| compound | space group | method | calculated energy band gap [eV] | measured |
|---|---|---|---|---|
| BIT | Pc, no. 7 | r2SCAN | 2.78 | Bi4Ti3O12 (orthorhombic layered perovskite (Aurivillius), Aea2): band gap = 3.33 eV (powder, UV-vis diffuse reflectance spectroscopy) |
| K3P7 | R3m, no. 160 | HSE06 | 2.92 | - |
| CuMnSeI | I212121, no. 24 | r2SCAN | 1.78 | - |
| Na2EuAu2 | P-3m1 | PBE | 0.00 | - |
| TiWCo2Si2 | I-42d, no. 122 | HSE06 | 1.47 | - |
| MgBeO2 | Cmc21, no. 36 | HSE06 | 6.78 | - |
| RbAlC | C2/m | HSE06 | 1.33 | - |
| NiMn2O6 | P-31m, no. 162 | PBE | 1.30 | - |